Simulation summary

Within PBEsol, MnSbTi(100) surface (space group P4/nmm) (film thickness 4.1 Å) is found to have a surface energy of 1.66 J m⁻².
Within HSE06+D3, a two-dimensional structure of Ca₂I₆Pb (space group P-31m) (1 monolayer) is found to have an electron affinity of 2.74 eV.
W substituting for Nb (next to 3 C and 3 N) in TaNb2CN2 (space group P-6m2) (1 in 16) was studied in r2SCAN, where its near-Fermi-level density of states (DOS, window half-width ≈ 0.4 eV) equals 0.304 states/eV per atom.
The (110) surface of Ta2Mo (space group I4/mmm) (4.5 Å film) was studied in r2SCAN+SOC (remark: doubtful), where its near-Fermi-level density of states (DOS, window half-width ≈ 0.2 eV) equals 1.114 states/eV per atom.
Mg2Hg2Te3Se (space group Pm) was studied in WC, where its cell volume per atom equals 31.8 Å³ per atom.
Within r2SCAN, Cd at the Au position in Au₃Se₄Ta (space group P-43m) (site fraction 1/12) is found to have a calculated width of the largest electronic gap close to EF of 0.444 eV and a calculated E_LUMO − E_HOMO of 0.000 eV.
Within LDA, AlGaN₂Zr₆ (space group Amm2) (remark: doubtful: it includes the strain energy of another functional's geometry) is found to have an enthalpy of mixing ΔH_mix from the Cmcm end members Zr₃AlN and Zr₃GaN of 0.273 meV atom⁻¹.
A neutral C-on-N antisite in C₄Hf₃N₂Zr₃ (space group P-3m1) (relative to the pure elements, supercell of 36 atoms) was studied in r2SCAN, where its formation energy E_f equals 1.83 eV.
Within AM05, Pd3AgCu3AuIn4 (space group P3m1) is found to have a near-Fermi-level density of states (DOS, window half-width ≈ 0.4 eV) of 0.325 states/eV per atom.
Within PBEsol, GaNb₄Sb₂(101) surface (space group I4/mcm) (film thickness 11.2 Å) is found to have a vacuum work function of 4.07 eV.
The (001) surface of BiF2Cl (space group Cmcm) (7.2 Å film) was studied in r2SCAN, where its IP equals 8.24 eV.
The neutral O vacancy (site 2 of 5) in BaNaO₇ScSi₂ (space group P2₁/m) (24-atom supercell) was studied in r2SCAN+rVV10, where its calculated width of the largest electronic gap close to EF equals 3.225 eV and its calculated E_LUMO − E_HOMO equals 3.225 eV.
Within r2SCAN+SOC, Sb at the P position (next to 3 Mo and 3 Ta) in Mo₄NbP₆Ta (space group P-6m2) (site fraction 1/18) (remark: doubtful: it includes the strain energy of another functional's geometry) is found to have a substitutional energy of 2.74 eV.
Within rev-vdW-DF2, BiSbSeTe₂ (space group P2/m) is found to have a ΔHf of -0.24 eV atom⁻¹.
Within SCAN+rVV10, Cu at the Pd position in HfMgPd₂ (space group P6₃/mmc) (site fraction 1/16) is found to have a near-Fermi-level density of states (DOS, window half-width ≈ 0.4 eV) of 0.559 states/eV per atom.
When undoped Ag3PS4 (Pmn21) is measured, the band gap is 2.43 eV (powder, diffuse reflectance). Te at the S position (site 2 of 3) in silver orthothiophosphate (space group Pmn2₁) (site fraction 1/16) was studied in PBEsol, where its calculated width of the largest electronic gap close to EF equals 0.737 eV and its calculated E_LUMO − E_HOMO equals 0.737 eV.
Within HSE06, AgAlSe2 (space group Pna21) is found to have a mh* (harmonic average over directions) of 0.537 m_0.
Within r2SCAN+rVV10+SOC, PPt₃Y (space group Pm) is found to have a near-Fermi-level density of states (DOS, window half-width ≈ 0.4 eV) of 0.453 states/eV per atom.
The neutral Ga vacancy (site 3 of 3) in Ga₆InP₇ (space group Imm2) (relative to the pure elements, supercell of 28 atoms) was studied in LDA (remark: doubtful: it includes the strain energy of another functional's geometry), where its formation energy E_f equals 4.40 eV.
Within PBEsol, Nb3MoCo3 (space group P6mm) is found to have a polycrystalline transverse sound velocity of 3.662 km/s and a Debye temperature derived from elastic moduli of 505.9 K.
The (010) surface of Rb2TiBr4I2 (space group C2/m) (15.0 Å film) was studied in r2SCAN, where its IP equals 6.33 eV.
C₃Nb₂VW(11-20) surface (space group R3m) (film thickness 4.6 Å) was studied in PBEsol, where its surface energy equals 3.25 J m⁻².
As₃Ca₂MgRh₄ (space group P-4m2) was studied in rev-vdW-DF2, where its near-Fermi-level density of states (DOS, window half-width ≈ 0.4 eV) equals 0.523 states/eV per atom.
Within r2SCAN+D3(BJ), In at the Ca position in anhydrous calcium sulfate (space group I4₁/a) (site fraction 1/8) is found to have a substitutional energy of 6.34 eV.